Calculated properties

## rhombohedral Ba2LaSe6Ta (space group R-3, No. 148)
r²SCAN+D3(BJ) results
electron effective mass m*: 0.42 m_e

## trigonal CaGeHIn (space group P3m1, No. 156)
PBEsol results
remark: doubtful
εs: 31.3

## rhombohedral Al2NP (space group R3m, No. 160)
r²SCAN+SOC results
remark: doubtful: the gap is so narrow that the bands may be crossed or inverted
calculated Eg: 0.02 eV

## rhombohedral Mg2STe4Zn3 (space group R3m, No. 160)
MS-B86bl results
remark: doubtful: it includes the strain energy of another functional's geometry
formation energy per atom: -0.70 eV atom⁻¹

## wurtzite-derived N3PZn2, +1% isotropic strain within the (010) plane
r2SCAN results
unit-cell parameter a: 9.422 Å
lattice parameter b: 5.408 Å
c lattice constant: 4.980 Å
crystallographic density Dx: 5.332 g/cc
mean NN distance: 1.760 Å
distance from nitrogen to the closest atom in its first coordination shell: 1.617 Å
experiment: N3PZn2 (Cmc21): a = 9.418, b = 5.44, c = 4.948 Å (powder X-ray diffraction, on the paper's own axes)

## cubic Hf3Sb (space group Pm-3n, No. 223)
r2SCAN results
volume: 21.4 Å3/atom

## rhombohedral Cs3PS3 (space group R3m, No. 160)
BLYP results
remark: doubtful: it relaxed to a cell whose proportions differ from the given one's by over 8%
calculated lowest direct bandgap: 2.585 eV

## tetragonal AuKTe2 (space group P4/mbm, No. 127)
PBEsol results
volume: 32.6 Å3/atom